Calculated properties

Compound, Space group, System, Functional, Remark, Result, measured
NaAlSi, #194, -, PET-OMat-S+D3(BJ) (machine-learned potential), -, volume 22.5 Å³ per atom, NaAlSi (P4/nmm): volume 21.03 Å³/atom (diffraction)
CaCo2Si2, #139, under uniaxial strain of +1% in the [110] direction, DFT-PBEsol, -, volume 14.6 Å³ per atom, -
Ta2MoCN2, #40, -, DFT-PBEsol, -, density of states within about 0.4 eV of the Fermi level 0.211 states/eV per atom; shear modulus (Hill average) 175.1 GPa; Young's modulus (Hill average) 443.6 GPa; Poisson's ratio (Hill average) 0.267; longitudinal speed of sound in a polycrystal 6.670 km/s; transverse speed of sound in a polycrystal 3.762 km/s, -
beta-Ge3N4, P63/m, -1% biaxial strain in the (10-10) plane, DFT (LDA), -, calculated band gap 2.31 eV, -
Rb2Au2SeS3, #38, -, WC, -, mean electron effective mass 0.69 electron masses, -
Mo4ZnSiC2, #187, -, DFT-r2SCAN, -, formation energy -0.10 eV per atom, -
Ti2Os, #164, -, r²SCAN+SOC, -, calculated band gap 0.00 eV, -
Gd3CuO6, P-1, -, PBEsol+SOC, -, net magnetic moment 2.09 μB per atom, -
La3CoSn, Pm-3m, -0.8% biaxial strain in the (111) plane, DFT-HSE06, -, calculated band gap 0.00 eV, -
NaLiTe, #189, -, DFT-PBEsol, -, formation energy -0.97 eV per atom, -
NbCuNi6, #65, at 8 GPa, AM05, -, volume 10.9 Å³ per atom, -
BaAg2O2, #141, -, DFT-r2SCAN, -, density 6.898 g/cm³; mean distance to the nearest neighbour 2.178 Å; lattice constant a 5.856 Å; lattice constant c 10.81 Å; mean distance from the Ag site to its 2 nearest neighbours 2.078 Å, -
KAgCdS2, #13, -, DFT (LDA), doubtful: it includes the strain energy of another functional's geometry, formation energy -0.68 eV per atom, -
beta1-Ni3Si, -, under uniaxial strain of -1% in the [110] direction, AM05, -, density of states within about 0.2 eV of the Fermi level 0.553 states/eV per atom; mean Fermi velocity 1.507 10⁵ m/s, -
AuS2I, C2221, -, DFT-PBEsol, -, mean electron effective mass 0.43 electron masses, -
InGaSSe, #156, (0001) in-plane biaxial strain of -0.75%, CAM-B3LYP, -, calculated smallest direct gap 4.040 eV, -